DFT results

Within r2SCAN+D3(BJ), rock-salt CaS in Fm$\bar{3}$m is found to have a V/N of 22.8 Å3/atom. When it is measured, the volume is 23.03 Å³/atom (diffraction).
GeSiO$_4$ in I$\bar{4}$ (-2% biaxial strain in the (001) plane) was studied in PBEsol, where its V/N equals 15.0 Å3/atom.
Within PBEsol, AlBi2FeO6 in C2/m, monoclinic is found to have a V/N of 11.0 Å3/atom.
Al$_9$ZnMnMo in P$\bar{6}$m2 was studied in MACE-MPA-0 (machine-learned potential), where its V/N equals 16.0 Å3/atom.
CsNbO3 in Amm2 was studied in MACE-MPA-0 (machine-learned potential), where its V/N equals 20.2 Å3/atom. Experimentally, CsNbO3 (P21/c) has a volume of 18.67 Å³/atom (diffraction).
15R-SiC (+1.2% biaxial strain in the (0001) plane) was studied in PBEsol, where its V/N equals 10.6 Å3/atom. As measured, unstrained SiC (P3m1) has a volume of 10.33 Å³/atom (diffraction).
Within PBEsol, GaAl$_3$Sb$_2$As$_2$ in Pmm2 is found to have a V/N of 25.9 Å3/atom.
VHfS$_4$ in P$\bar{4}$m2 was studied in PBEsol, where its V/N equals 17.9 Å3/atom.
Within PET-OMat-S (machine-learned potential), Nb$_2$Zr$_2$CN$_3$ in I4/mmm (at 10 GPa) is found to have a V/N of 11.4 Å3/atom.
Within PBEsol, Zn$_3$CdO$_4$ in Cm is found to have a V/N of 12.9 Å3/atom.
Within PBEsol+D3(BJ), Cu2O in Pn-3m is found to have a V/N of 12.3 Å3/atom. In the lab, it shows a volume of 12.96 Å³/atom (diffraction).
Within AM05, ZnCdMg$_2$O$_4$ in Pm (-1.6% biaxial strain in the (001) plane) is found to have a V/N of 12.8 Å3/atom.
SnHfSi$_2$O$_8$ in I$\bar{4}$m2 was studied in LDA, where its V/N equals 10.5 Å3/atom.
Within PET-OMat-S (machine-learned potential), TiNbCu4Al2 in Pmm2 is found to have a V/N of 14.2 Å3/atom.
Within PBE, NaCl-type BaSe is found to have a V/N of 37.2 Å3/atom. When it is measured, the volume is 35.94 Å³/atom (diffraction).
Within PET-OMat-S (machine-learned potential), GaAs in P6$_3$/mmc is found to have a V/N of 19.7 Å3/atom. In experiments on GaAs (F-43m), the volume is 22.59 Å³/atom (diffraction).
Within MACE-MPA-0 (machine-learned potential), LiI in Fm$\bar{3}$m is found to have a V/N of 27.7 Å3/atom. As measured, it has a volume of 27.00 Å³/atom (diffraction).
Within PET-OMat-S (machine-learned potential), rhombohedral AlLaO$_3$ in R$\bar{3}$c (+3% biaxial strain in the (11-20) plane) is found to have a V/N of 11.6 Å3/atom. Measurements on unstrained AlLaO3 (R-3c) find a volume of 11.05 Å³/atom (diffraction).
Within PBE+D3(BJ), HfTe$_2$ in P$\bar{3}$m1 is found to have a V/N of 28.6 Å3/atom.
MgZnO2 in P3m1 (-0.8% uniaxial strain along [11-20]) was studied in PBE, where its V/N equals 12.2 Å3/atom.
Within PBE+U, Mg2CoF6 in P-31c is found to have a V/N of 11.3 Å3/atom.
TaAlO$_4$ in Cmc2$_1$ was studied in PET-OMat-S (machine-learned potential), where its V/N equals 12.2 Å3/atom. Measurements on TaAlO4 (C2/m) find a volume of 11.73 Å³/atom (diffraction).
Within rev-vdW-DF2, SbCoO2S in Pmm2 (at 4.5 GPa) is found to have a V/N of 13.7 Å3/atom.
Within PBEsol, YScTaNbO8 in P2 is found to have a V/N of 12.0 Å3/atom.